Simulation summary

| formula | symmetry | case | expt. | theory | remark | result |
|---|---|---|---|---|---|---|
| B3 BeSe | - | - | electronic permittivity 6.1 | r²SCAN+D4 | - | mean electronic relative permittivity 5.583; long-wavelength refractive index (mean over directions) 2.363; birefringence (extraordinary less ordinary index) 0.000 |
| triclinic CsRb3H4Se4 | P1 | - | - | DFT-PBEsol | - | mean electronic relative permittivity 3.203; long-wavelength refractive index (mean over directions) 1.790 |
| monoclinic ordered Cd0.25Zn0.75Se | Pm | lattice parameters set to MgZn3Se4 values | - | DFT-PBEsol | doubtful | mean electronic relative permittivity 7.375; long-wavelength refractive index (mean over directions) 2.716 |
| orthorhombic BaGa2S2Te2 | Cccm | - | - | DFT-PBEsol | - | mean electronic relative permittivity 7.049; long-wavelength refractive index (mean over directions) 2.655 |
| cubic LaRhTe | F-43m | - | - | DFT-PBEsol | doubtful | mean electronic relative permittivity 16.89; mean lattice thermal conductivity at 300 K 1.573 W/(m K); mean lattice thermal conductivity at 300 K with a single isotope of each element 1.580 W/(m K); long-wavelength refractive index (mean over directions) 4.110 |
| tetragonal Cs2SbO3F | I4mm | - | - | r²SCAN+D3(BJ) | - | mean electronic relative permittivity 3.478; long-wavelength refractive index (mean over directions) 1.865; birefringence (extraordinary less ordinary index) -0.159 |
| Mg4OTe3 | R3m | - | - | AM05 | doubtful | mean electronic relative permittivity 5.656; long-wavelength refractive index (mean over directions) 2.378 |
| orthorhombic CsRbLi2Br2Cl2 | Amm2 | - | - | DFT-PBEsol | - | mean electronic relative permittivity 2.713; long-wavelength refractive index (mean over directions) 1.647 |